PBE+D3(BJ) run on calcium lead tin fluoride Ca₂PbSnF₈ (P4mm, No. 99) finished: volume = 15.4 Å³ per atom
PBEsol run on Ga₂Al₃N₃As₂ (Cm, No. 8) finished: mean distance from the N site to its 4 nearest neighbours = 1.926 Å
AM05 run on tantalum niobium vanadium nitride Ta₂Nb₃VN₆ (P3m1, No. 156) (remark: doubtful: it includes the strain energy of another functional's geometry) finished: formation energy = -1.47 eV per atom
r2SCAN run on Ni (Fm-3m) finished: volume = 10.5 Å³ per atom; vs experimental value: volume = 10.94 Å³/atom (diffraction)
PET-OMAD-S (machine-learned potential) run on intermetallic SrCaSn (Pnma, No. 62) finished: volume = 33.6 Å³ per atom; vs experimental value: volume = 35.12 Å³/atom (diffraction)
PBEsol run on vanadium monoselenide (VSe) (Cmcm, No. 63), at 8 gigapascals finished: largest spin moment on one atom = 1.869 μB
PBE run on Al₃GaZnMgO₈ (R3m, No. 160), under biaxial strain of +1.6% in the (0001) plane, other dimensions fixed finished: calculated smallest direct gap = 3.756 eV
WC run on AlZr₆SiC₄ (P6̄m2, No. 187) finished: formation energy = -0.90 eV per atom
PBEsol run on intermetallic BaCuBi (P6₃/mmc, No. 194), at 1 gigapascals finished: volume = 29.2 Å³ per atom; vs experimental value: BaCuBi (P63/mmc) at ambient pressure: volume = 30.43 Å³/atom (diffraction)
PBEsol run on intermetallic PtAgCuAl (Pmmm, No. 47) finished: density of states within about 0.2 eV of the Fermi level = 0.373 states/eV per atom, mean Fermi velocity = 7.050 10⁵ m/s
PET-OMat-S (machine-learned potential) run on intermetallic Nb₃W₃Zn₄ (Amm2, No. 38), (010) biaxial strain, ε = -1.2% finished: energy relative to the unstrained cell = 4.820 meV/atom, mean in-plane stress, positive in tension = -4.124 GPa
rev-vdW-DF2 run on WSeTe (P3̄m1, No. 164) finished: volume = 23.0 Å³ per atom
MS2 run on FeNi2 (I4/mmm) finished: magnetic moment = 1.35 μB per atom; vs experimental value: FeNi2 (alloy, Fm-3m): saturation moment per atom = 1.444 μB (2 K, SQUID)
RPBE run on Ag2Pb (Fm-3m) (remark: doubtful) finished: density of states within about 0.2 eV of the Fermi level = 0.396 states/eV per atom
PBEsol+D3(BJ) run on WMoTe4 (P-6m2) finished: bulk modulus = 65 GPa
PBE run on intermetallic Li₂AgAl (F4̄3m, No. 216) finished: lattice constant a = 6.306 Å, density = 3.940 g/cm³, mean distance to the nearest neighbour = 2.730 Å; vs experimental value: a = 6.35 Å
WC run on tellurium (Te) (P3₁21, No. 152), at 4 gigapascals finished: calculated band gap = 0.00 eV; vs experimental value: Te (P3121) at ambient pressure: band gap = 0.34 eV (crystalline Te)
r2SCAN run on SiSn (Fm3̄m, No. 225) finished: bulk modulus = 73 GPa
PBE run on hafnium zirconium titanium selenide HfZrTi₂Se₈ (Pmm2, No. 25) (remark: doubtful: the average over energy may be far from the value at the Fermi level itself, and can even change the other way) finished: density of states within about 0.4 eV of the Fermi level = 0.339 states/eV per atom
PBEsol run on tungsten molybdenum oxide WMoO₆ (P4cc, No. 103), (001) biaxial strain, ε = -0.75% finished: volume = 13.3 Å³ per atom
PBE run on Zn3PBi (Pmm2), +0.8% biaxial strain in the (001) plane finished: volume = 22.9 Å³ per atom
PBE+D3(BJ) run on W₂S₃Se (Cm, No. 8), (100) biaxial strain, ε = +2% finished: lattice constant a = 12.29 Å, lattice constant b = 3.251 Å, lattice constant c = 5.626 Å, density = 8.110 g/cm³, mean distance to the nearest neighbour = 2.440 Å, shortest distance from S to its first shell of neighbours = 2.415 Å
HSE06+SOC run on zincblende SiGe (F4̄3m, No. 216) finished: calculated smallest direct gap = 2.510 eV
PBEsol run on Fe2CO (R-3m), spins alternating (11-20) planes finished: magnetic moment = 0.00 μB per atom
PBEsol run on mercury tin selenide Hg₄SnSe₅ (I4/mmm, No. 139) finished: formation energy = -0.19 eV per atom
SevenNet-0+D3(BJ) (machine-learned potential) run on magnesium zinc indium oxide MgZnIn₄O₈ (F4̄3m, No. 216) finished: bulk modulus = 138 GPa
PW91 run on iron cobalt nickel silicide FeCoNi₂Si₈ (P4mm, No. 99) finished: density of states within about 0.4 eV of the Fermi level = 0.337 states/eV per atom
LDA run on CuBiS2 (P3m1), at 6 GPa finished: density of states within about 0.2 eV of the Fermi level = 0.534 states/eV per atom, mean Fermi velocity = 4.505 10⁵ m/s
SCAN run on α-LiFeO2-type lithium indium oxide, (001) biaxial strain, ε = +2.4% finished: electron effective mass = 0.32 electron masses
LDA run on GeSi₂O₆ (C222, No. 21), under uniaxial strain of +1% in the [001] direction finished: energy relative to the unstrained cell = 0.301 meV/atom, uniaxial stress, positive in tension = 0.788 GPa
PBE run on BiScSb₂Se₂Te₄, two-dimensional crystal, uniaxial ε = +1.5% along the shortest lattice translation finished: hole mass (harmonic mean over directions) = 0.921 m_e, energy relative to the unstrained cell = 1.231 meV/atom, uniaxial stress, positive in tension = 0.862 N/m
PET-OMat-S+D3(BJ) (machine-learned potential) run on ZrSiC₂ (P6₃mc, No. 186), (0001) biaxial strain, ε = +1% finished: volume = 13.4 Å³ per atom